Calculated properties

PW91 gives β-cuprous chloride (+1% equibiaxial strain in (0001), other strain components zero) a strain energy of 1.244 meV/atom and an average in-plane stress (σxx + σyy)/2 (tensile > 0) of 0.958 GPa.
mBJ gives ScInAlN3 (space group P3m1) an average electron effective mass of 0.69 mₑ.
PBEsol gives SrPbTi2O6 (space group I-42m) (at 4 GPa) a length of lattice vector a of 5.478 Å, a length of lattice vector c of 7.804 Å, a density of 6.900 g/cm3, a ⟨dNN⟩ of 2.081 Å, a minimum distance from O to its nearest neighbors of 1.947 Å and a maximum distance from O to its first-shell neighbors of 1.951 Å.
PBEsol gives t-zirconium dioxide (+2% strain applied along the [001] axis) an average transverse strain of -0.206 %.
revPBE gives CsCl-type cobalt monosilicide (space group Pm-3m, no. 221) a net spin moment of 0.26 μ_B/atom.
PBE gives Tl2Ga2SeTe3 (space group Fmm2, no. 42) an average volume per atom of 31.3 A^3/atom.
r2SCAN gives RbGe2AsBr2 (space group P-6m2, no. 187) a formation enthalpy of -0.61 eV/atom.
LDA predicts that AlF3 (space group Pm-3m) (-1% biaxial strain in the (001) plane) has an average electron effective mass of 0.57 mₑ.
PBE+U gives ErGdV2Mn2 (space group C2/m, no. 12) a length of lattice vector a of 9.204 Å, a lattice parameter b of 5.372 Å, a length of lattice vector c of 8.854 Å and a β (conventional cell) of 90.20 deg.
SCAN predicts that alpha-molybdenum diboride (space group P6/mmm, no. 191) has a formation enthalpy of -0.23 eV/atom. As measured, MoB2 (P6/mmm) has a formation enthalpy of -96.2 kJ/mol (hexagonal, 298 K).
MACE-MPA-0 (machine-learned potential) gives BaNiO3-type barium zirconium selenide (remark: without LO-TO splitting) a highest phonon wavenumber at q = 0 (without LO–TO splitting) of 233 cm^-1.
PBEsol gives SrIn2As2 (space group P6_3/mmc, no. 194) (-3.6% strain applied along the [11-20] axis) (remark: without LO-TO splitting) a highest phonon wavenumber at q = 0 (without LO–TO splitting) of 210 cm^-1.
PBE predicts that cubic perovskite BaMoO3 (space group Pm-3m, no. 221) (P = 5 GPa) has a density of states within about 0.2 eV of the Fermi energy of 0.379 states/eV per atom.
PBEsol predicts that Mn2FeTe3 (space group R-3c, no. 167) (P = 8 GPa) has a density of states within about 0.4 eV of the Fermi energy of 0.988 states/eV per atom.
PET-MAD-S 1.6 (machine-learned potential) predicts that AgCuPdGe (space group F-43m, no. 216) has an average volume per atom of 14.7 A^3/atom.
r2SCANh predicts that 2H-copper gallium oxide (space group P6_3/mmc, no. 194) has a calculated energy band gap of 2.11 eV. In experiments on CuGaO2 (Pna21), the band gap is 1.47 eV (powder, diffuse reflectance absorption edge).
PBE0@PBE gives K3NbO8 (space group I-42m, no. 121) a calculated Eg^dir of 6.037 eV.
MEAM (force field) predicts that MgAl3 (space group Cmmm, no. 65) (+1.5% (001) biaxial strain) (remark: without LO-TO splitting) has a highest phonon wavenumber at q = 0 (without LO–TO splitting) of 320 cm^-1.
SevenNet-0 (machine-learned potential) gives Hf4TiCN4 (space group R3m, no. 160) (-1.5% (10-10) biaxial strain) an average volume per atom of 11.2 A^3/atom.
LDA predicts that RuIrO4 (space group Cmmm, no. 65) (-2.25% (100) biaxial strain) has a calculated energy band gap of 0.00 eV.
PBEsol predicts that MnFeCoGe (space group F-43m, no. 216) has a density of states within about 0.2 eV of the Fermi energy of 0.610 states/eV per atom, an average Fermi velocity of 1.612 10⁵ m/s, a DOS spin polarization near EF of 91.01 % and a maximum atom-resolved spin moment of 2.580 μ_B.
r2SCAN+D3(BJ) gives Mo3ReS8 (space group Pmm2, no. 25) (-3% (010) biaxial strain) a density of states within about 0.4 eV of the Fermi energy of 0.213 states/eV per atom, a strain energy of 25.57 meV/atom and an average in-plane stress (σxx + σyy)/2 (tensile > 0) of -7.960 GPa.
MACE-MPA-0+D3(BJ) (machine-learned potential) predicts that a freestanding sheet of ordered W0.5Mo0.5S2 (in-plane εxx = εyy = -1%) has a lowest zone-centre optic mode frequency (negative when imaginary) of 136.3 cm^-1.
PBEsol predicts that SnSi2 (space group C2/m, no. 12) has a density of states within about 0.4 eV of the Fermi energy of 0.156 states/eV per atom.